{"compound": "baddeleyite-type titania", "system": "at a pressure of 12 GPa", "measured": "TiO2 (phase not stated) at ambient pressure: band gap = 3.2 eV (bulk)", "method": "PBE", "computed energy band gap [eV]": 2.19}
{"compound": "LaSc2YO6", "space_group": "R32", "method": "PBEsol", "computed energy band gap [eV]": 3.87}
{"compound": "GeSe", "system": "sheet, +6% uniaxial strain along a shortest lattice vector", "method": "HSE06@PBE", "remark": "doubtful: the k-points may have missed a band edge, or a crossing of bands", "computed energy band gap [eV]": 0.92}
{"compound": "Ni5CuSe6", "space_group": "R-3", "method": "PW91", "computed energy band gap [eV]": 0.00}
{"compound": "InAl₂Sb₃", "space_group": "#1", "system": "ε = +4.5% along [001], all other strain components zero", "method": "r2SCAN+D3(BJ)-ATM", "computed energy band gap [eV]": 0.82}
{"compound": "spinel cadmium indate", "space_group": "#227", "system": "+2.25% (110) biaxial strain, out-of-plane dimension fixed", "method": "PBE", "computed energy band gap [eV]": 0.71}
{"compound": "WMo3Se3S3Te2", "space_group": "Pm", "system": "+3% biaxial strain in the (001) plane", "method": "vdW-DF-cx", "remark": "doubtful: the gap is so narrow that the bands may be crossed or inverted", "computed energy band gap [eV]": 0.12}
{"compound": "PbSnCdSe3", "space_group": "I4mm", "system": "at 8 GPa", "method": "PBEsol", "computed energy band gap [eV]": 0.00}
{"compound": "FeAs₂S₄", "space_group": "#62", "system": "at a pressure of 3 GPa", "method": "HSEsol", "remark": "doubtful", "computed energy band gap [eV]": 1.72}
{"compound": "theta-Al2O3", "space_group": "C2/m", "system": "+2% biaxial strain in the (001) plane", "measured": "unstrained Al2O3 (θ, C2/m): band gap = 7.4 eV", "method": "GLLB-SC", "computed energy band gap [eV]": 7.75}
{"compound": "Zr2NC", "space_group": "R-3m", "method": "LDA", "computed energy band gap [eV]": 0.00}
{"compound": "ordered In₀.₇₅Ga₀.₂₅P", "space_group": "#215", "system": "under uniaxial strain of -2% in the [110] direction", "measured": "In0.75Ga0.25P (P63mc): band gap = 1.6 eV (nanostructure, 10 K, photoluminescence assigned to band-to-band emission)", "method": "PBE+D3", "computed energy band gap [eV]": 0.54}